Simulation summary

At the r2SCAN level, orthorhombic Ag₂SiTe₂Se (Cmc2₁) shows a D_calc of 5.63 g cm⁻³, a decomposition energy (negative if stable) of 62 meV/atom and an E_coh of 3.06 eV per atom.

According to r2SCAN, tetragonal BeCd₃Te₄ (I-42m) (temperature: 300) has a r2SCAN BTE lattice thermal conductivity along c at 300 K of 3.85 W/m·K.

According to r²SCAN with the coupling to phonons, orthorhombic In₅Pd₆Ba₃ (Immm) has a γ (r2SCAN, with SOC correction if any) of 27.27 mJ/(mol K²).

At the HSE06 level, YTa7O19 (P-6c2) shows a total magnetic moment per atom of 0.00 μB per atom.

According to r²SCAN+rVV10, monoclinic Bi₂Ni₃Se₂ (C2/m) has an intermediate-to-maximum principal plasma frequency ratio of 0.92, a solar-weighted absorptance of a planar surface of 44 %, a visible light transmittance of a film 10 nm thick of 25 %, a −Re(ε)/Im(ε) at a wavelength of 633 nm of 0.00, an optical reflectance for 633 nm light of 53 % and a reflectance difference between polarizations at 633 nm of 7 points.

At the r²SCAN, from the optical spectrum level, Lu3NiGa5 (P-62m) shows a ħω_p (Drude) of 3.04 eV.

According to the Bethe-Salpeter equation (on r²SCAN's bands), NH4Br (P-43m) has a S_1 exciton binding energy (BSE) of 0.544 eV, an energy of the lowest singlet exciton relative to the lowest triplet of 94.7 meV, a f_osc (first bright exciton, optimal polarization) of 7.2 per nm³, a total oscillator strength of the lowest bright exciton of 7.21 per nm³, an energy spacing from the lowest singlet exciton (S_1) to the first nondark one of 0.000 meV and an energy separation from S_1 to the first bright excitonic state of 0.000 meV.

According to PBEsol, tetragonal BiNbTi₂ (P4/mmm) has a bulk resistivity at room temperature of 29.1 micro-ohm cm.

As measured, NbSi2 (P6222) has a formation enthalpy of -161 kJ/mol, or -0.557 eV per atom (give or take 0.017, at 298 K). According to r2SCAN, C40 NbSi₂ (P6₂22) has a ΔH_f of -0.54 eV per atom.

According to phonons at Γ and the response to a field (r²SCAN+rVV10), tetragonal Ga₄GeSb₂Te (I-42m) has a static dielectric constant used in AMSET of 16.4 and an effective energy of the polar optical phonons of 24 meV.

At the Boltzmann equation in r²SCAN+rVV10 level, rhombohedral ordered CdTe₀.₂₅Se₀.₇₅ (R3m) shows an off-diagonal share of the lattice thermal conductivity at 300 K from r2SCAN Boltzmann transport of 4.00 %, a lattice thermal conductivity anisotropy ratio κ_max/κ_min at 300 K (BTE, r2SCAN) of 1.08, a r2SCAN BTE phonon thermal conductivity κ_ph in the direction of poorest heat conduction at 300 K of 3.41 W/m·K, an average frequency-normalised phonon linewidth at 300 K (Boltzmann transport, r2SCAN) of 3.00 %, a directionally averaged lattice thermal conductivity κ_L at 300 K from the r2SCAN phonon BTE of 3.60 W/m·K and a r²SCAN+rVV10 κ_l,avg at T = 300 K and grain size d = 20 nm of 1.23 W/m·K.

At the r²SCAN, from the Fermi surface level, cubic InZr₃N (Pm-3m) shows a mean plasma frequency of 2.24 eV.

At the r²SCAN+U level, triclinic Ni₇Na₂O₁₄ (P-1) shows a bulk elastic modulus of 68 GPa.

At the PBEsol level, hexagonal ordered TiSb₀.₅P₀.₅ (P6₃/mmc) shows a bulk elastic modulus of 126 GPa.

At the r²SCAN with the gap of G₀W₀@r²SCAN, with independent particles level, monoclinic ScBiO₃ (gap: G0W0, wavelength: 365, pitch: 164, height: 292) shows a film n at 365 nm of 2.43 and a film k at 365 nm of 0.00.

In experiments on SnO2 (P42/mnm), the electron mass is 0.3 m_e (density-of-states). According to r²SCAN+rVV10, SnO2 (P-3m1) has a DOS effective mass of electrons m_de of 0.30 m_0, a valence-band DOS effective mass of 12.80 m_0, a minimum energy separation to the next conduction band for states near the CBM of 4.04 eV, a smallest principal value of the conduction-band effective mass tensor of 0.27 m_0, a heaviest principal electron mass of 0.39 m_0 and a magnitude of the exchange splitting of the conduction band edge of 0.00 eV.

According to r2SCAN, trigonal InRh₃Sc₂ (P-3m1) has a v_F (rms) of 3.95 10⁵ m/s, a plasma frequency along the a axis of 2.17 eV, a plasma frequency along the b axis of 2.17 eV and an unscreened plasma frequency along c of 2.06 eV.

According to r2SCAN, triclinic CaSi₂O₅ has a D_calc of 3.55 g cm⁻³, a decomposition energy (negative if stable) of 62 meV/atom and an E_coh of 6.32 eV per atom.

According to r²SCAN+DMFT at 600 K with a fixed double counting, paramagnetic, with an assumed rate for phonons, orthorhombic Ga₇Fe₅Nd (Imm2) has an electrical resistivity at 600 K from dynamical mean-field theory of 154 micro-ohm cm and a DMFT thermopower in the paramagnetic state at 600 K of -8 uV/K.

According to r2SCAN, orthorhombic Ti₃Sr₂O₈ (Pmmn) has a total magnetic moment per atom of 0.00 μB per atom.

According to r2SCAN, orthorhombic BaZn₂B₂O₆ (P2₁2₁2₁) has a total magnetic moment per atom of 0.00 μB per atom.

At the r²SCAN+U level, tetragonal Y₂VO₈As (I-4m2) shows a bulk elastic modulus of 139 GPa.

According to r2SCAN, the (110) facet of quadruple perovskite Ru₄Cu₃SrO₁₂ has a surface energy γ of 1.48 J/m^2.

At the Boltzmann equation in r²SCAN, with Os's mass set to 101.1 level, Os2Ge3 (Pbcn) (temperature: 300, mass of: Os, mass: 101.1) shows a κ_l,avg (300 K, BTE, r2SCAN, mass of one element modified) of 3.84 W/m·K, a maximum directional κ_L at 300 K from the r2SCAN phonon Boltzmann transport equation with one element's mass modified of 4.69 W/m·K, a lattice thermal conductivity along the least conductive direction at 300 K (BTE, r2SCAN, one element's atomic mass modified) of 3.18 W/m·K, a lattice thermal conductivity anisotropy κ_max/κ_min at 300 K with one element's mass changed (BTE, r2SCAN) of 1.48, a κ_lat (avg., isotopically pure, 300 K, r2SCAN-BTE, mass of one element modified) of 3.93 W/m·K and an average phonon linewidth-to-frequency ratio at 300 K from the r2SCAN Boltzmann transport equation with the mass of one element modified of 1.28 %.

According to Boltzmann equation in the hybrid HSE06, monoclinic MnCuO₂ (C2/m) has a wave-like tunneling fraction of κ_L at 300 K from the Boltzmann transport equation with HSE06 of 0.53 % and a mean fractional phonon linewidth ⟨Γ/ω⟩ at T = 300 K from HSE06 of 1.7 %.

At the MPB, on r²SCAN with the gap of G₀W₀@r²SCAN level, rhombohedral BaZrB₂O₆ (R-3c) (gap: G0W0) shows a shortest wavelength with anomalous dispersion in a waveguide of 568 nm.

At the HSE06 level, rhombohedral Al₂Zn₃SeS₅ (R3) shows a HSE06 lattice thermal conductivity in the a direction at 300 K from the phonon BTE of 9.18 W/m·K, a κ_ph,b (300 K, HSE06 BTE) of 9.18 W/m·K, a BTE-predicted c-direction phonon thermal conductivity κ_ph at 300 K in HSE06 of 8.37 W/m·K, a thermal-conductivity-weighted median phonon mean free path at 300 K from HSE06 BTE calculations of 207.0 nm, an isotropic average of κ_l at 300 K in the absence of isotopic disorder (HSE06 Boltzmann transport calculation) of 9.12 W/m·K and a 4ph share of the total scattering rate of heat-carrying phonons at 300 K (HSE06 phonon BTE) of 9.1 %.

At the r²SCAN+rVV10 level, triclinic InZn₃CuS₅ (P1) shows a lattice thermal conductivity along the a axis at 300 K from the Boltzmann transport equation with r2SCAN of 13.44 W/m·K, a component of the lattice thermal conductivity tensor along b at 300 K (DFT-r2SCAN, BTE) of 12.42 W/m·K, a r2SCAN BTE lattice thermal conductivity along c at 300 K of 11.78 W/m·K, a phonon mean-free-path at a normalised accumulated thermal conductivity of 0.5 at 300 K (Peierls–Boltzmann equation, r²SCAN) of 260.9 nm, a lattice contribution to the thermal conductivity at 300 K (directional average, single isotope per element, r2SCAN + BTE) of 12.71 W/m·K and a 4-phonon to total scattering rate ratio τ_4ph⁻¹/τ_tot⁻¹ for heat-carrying modes at 300 K (r2SCAN with dispersion correction) of 16.7 %.

According to r²SCAN, with independent particles, orthorhombic Ag₅Pd (Cmmm) has a film k at 193 nm of 1.20, a film n at 193 nm of 1.17 and a thickness for OD 3 at 193 nm of 92 nm.

According to r2SCAN, tetragonal Zn₂PI (I-42d) has a lattice thermal conductivity along the a axis at 300 K from the Boltzmann transport equation with r2SCAN of 1.05 W/m·K, a component of the lattice thermal conductivity tensor along b at 300 K (DFT-r2SCAN, BTE) of 1.05 W/m·K, a r2SCAN BTE lattice thermal conductivity along c at 300 K of 1.13 W/m·K, a phonon mean-free-path at a normalised accumulated thermal conductivity of 0.5 at 300 K (Peierls–Boltzmann equation, r²SCAN) of 6.9 nm, a lattice contribution to the thermal conductivity at 300 K (directional average, single isotope per element, r2SCAN + BTE) of 1.08 W/m·K and a fractional four-phonon contribution to the inverse lifetime of heat-carrying phonons at 300 K from Boltzmann transport theory at the r2SCAN level of 27.0 %.

According to r²SCAN, Reuss's bound at 300 K, orthorhombic ordered InAs₀.₂₅P₀.₇₅ (Amm2) has a bulk modulus (Reuss bound) at 300 K calculated with r²SCAN of 63.9 GPa.

According to the bands' velocities (r²SCAN, with PBEsol's spin-orbit correction), rhombohedral BiSc₂Se (R-3m) has a plasma energy ħω_p calculated with r2SCAN, including any SOC shift of 3.58 eV.